DFT results

r2SCAN gives Ni3Sn (space group P63/mmc, hexagonal) (+1% uniaxial strain along [0001]) a N(E) within ~0.2 eV of EF of 0.588 states/eV per atom, an E(ε) − E(0) of 0.982 meV/atom and a tension-positive uniaxial stress of 2.543 GPa.
r2SCAN predicts that Cu2ZnGeTe4 (space group I-4, tetragonal) (+1% uniaxial strain along [001]) (remark: doubtful: the gap is so narrow that the bands may be crossed or inverted) has a computed min. direct gap of 0.178 eV.
HSE06 predicts that Y2Pd3ZnSi4 (space group P-4m2, tetragonal) (+2% biaxial strain in the (001) plane) has a N(E) within ~0.2 eV of EF of 0.243 states/eV per atom, an E(ε) − E(0) of 5.614 meV/atom and a direction-averaged in-plane stress σip (positive for tension) of 2.830 GPa.
r2SCAN predicts that Sr3Cr2O8 (space group R-3m) (+0.75% uniaxial strain along [0001]) has a magnetic moment per atom of 0.15 μ_B/atom. In the lab, unstrained Sr3Cr2O8 (monoclinic, orbitally ordered, C2/c) shows a saturation moment per atom of 0.1515 μB (single crystal, in a saturating field, 1.5 K, pulsed high-field magnetisation).
EAM (force field) predicts that ZrNi5Ag2 (space group I4/mmm) has a bulk modulus B of 112 GPa.
PBEsol predicts that MnPdNiGa (space group I-4m2) (+1% biaxial strain in the (001) plane) has a magnetic moment per atom of 1.01 μ_B/atom.
HSE06+D3(BJ) gives ordered Sn0.25Ge0.75P (space group Pm, monoclinic) a computed VBM–CBM gap of 0.20 eV.
PET-OMat-S (machine-learned potential) predicts that Ti2MnIr2PdMg2 (space group P-4m2, tetragonal) (remark: without LO-TO splitting) has a highest-frequency Γ mode without LO–TO splitting of 329 cm-1.
LDA predicts that Fe5Co4Pt (space group P4/mmm, tetragonal) (+2.4% uniaxial strain along [001]) has a N(E) within ~0.2 eV of EF of 0.858 states/eV per atom, a near-EF spin polarization of -58.49 % and a maximum local spin moment of 2.800 μB.
HSE06 gives SrScS2 (space group R-3m, rhombohedral) (on the lattice of CaScS2) a N(E) within ~0.2 eV of EF of 0.319 states/eV per atom, a mean Fermi velocity ⟨vF⟩ of 6.670 10⁵ m/s, a modulus of rigidity (Hill average) of 61.13 GPa, a VRH-averaged elastic modulus E of 154.4 GPa, a c11 of 178.8 GPa and a c12 of 55.52 GPa.
HSE06 predicts that IrCuO4 (space group I41md) has a N(E) within ~0.4 eV of EF of 0.222 states/eV per atom.
AM05 gives InGa2B3As6 (space group P3m1, trigonal) an atomic volume of 19.1 Å³/atom.
mBEEF gives HfMoSi2C4 (space group P3m1) an atomic volume of 12.2 Å³/atom.
r2SCAN gives FeCo3Pd (space group P21/m, monoclinic) a N(E) within ~0.2 eV of EF of 0.704 states/eV per atom, a near-EF spin polarization of -56.94 % and a maximum local spin moment of 3.104 μB.
HSE12s gives MgAu2SiS2Se2 (space group C2, monoclinic) (remark: doubtful: it relaxed to a cell whose proportions differ from the given one's by over 8%) an electron band mass of 0.55 m_e.
HSE06+D3 predicts that TiS3 (space group P21/m) (+5.4% shear strain between [100] and [010]) has a computed min. direct gap of 0.884 eV, an E(ε) − E(0) of 6.332 meV/atom and a shearing stress of 2.044 GPa. In the lab, unstrained TiS3 (P21/m) shows a band gap of 1.07 eV (optical absorption).